[PBE] TaLi2AsO6 in R3, No. 146, ε_biax = +2.4% in the (0001) plane, all other strains zero: calculated smallest valence-to-conduction band gap at the same k-point = 2.885 eV
[PBE0@PBE] SiCO4 in P21, No. 4, biaxial ε∥ = +0.8%, (010) plane: calculated smallest valence-to-conduction band gap at the same k-point = 9.387 eV
[HSE06@PBE] aluminium niobate (AlNbO4) in Imm2, No. 44, biaxial ε∥ = +1%, (001) plane: calculated smallest valence-to-conduction band gap at the same k-point = 5.714 eV
[PBE0] Ti2LaRbO6 in P4/mmm, No. 123: calculated smallest valence-to-conduction band gap at the same k-point = 4.104 eV
[HSE06@PBE] AlGa3In2P6 in Cm, No. 8: calculated smallest valence-to-conduction band gap at the same k-point = 1.830 eV
[HSE03] ordered Ga0.75Al0.25As in Amm2, No. 38, at 8 GPa: calculated smallest valence-to-conduction band gap at the same k-point = 1.796 eV; vs expt.: Ga0.75Al0.25As (alloy, F-43m): band gap = 1.81 eV (film, 300 K, direct, reflectivity)
[PBEsol] ScAl3B2N6 in P1: calculated smallest valence-to-conduction band gap at the same k-point = 2.573 eV
[PBE0@PBE] tetragonal potassium hexachlorostannate(IV), ε = +3% along [001], all other strain components zero: calculated smallest valence-to-conduction band gap at the same k-point = 4.940 eV
[PBE] ordered Mg0.5Zn0.5O in P3m1, No. 156, uniaxial strain ε = -0.75% along [11-20]: calculated smallest valence-to-conduction band gap at the same k-point = 1.380 eV; vs expt.: Mg0.5Zn0.5O (alloy, P63mc): band gap = 4.5 eV (film)
[PBEsol] Cu2CdSiSe4 in I-4: calculated smallest valence-to-conduction band gap at the same k-point = 0.417 eV
[PBEsol] K2AgSbCl6 in Fm-3m: calculated smallest valence-to-conduction band gap at the same k-point = 2.265 eV
[HSE06] TiSc2PbO6 in R32, No. 155, at 6 GPa: calculated smallest valence-to-conduction band gap at the same k-point = 2.875 eV
[HSEsol] ordered Si0.5Ge0.5 in Cm, No. 8: calculated smallest valence-to-conduction band gap at the same k-point = 1.076 eV
[HSE06@PBE] Ag2MgSiS4 in I-4, No. 82: calculated smallest valence-to-conduction band gap at the same k-point = 3.133 eV
[HSE06@PBE] germanium monoselenide (GeSe), 2D form, biaxial in-plane strain ε = +2%: calculated smallest valence-to-conduction band gap at the same k-point = 1.440 eV
[r2SCAN0] InAlN2 in Cm: calculated smallest valence-to-conduction band gap at the same k-point = 3.306 eV; vs expt.: Al0.5In0.5N (alloy, wurtzite, P63mc): optical gap = 2.56 eV (film, sputtered on sapphire, degenerate n-type 10^20-10^21 cm-3, Burstein-Moss shifted)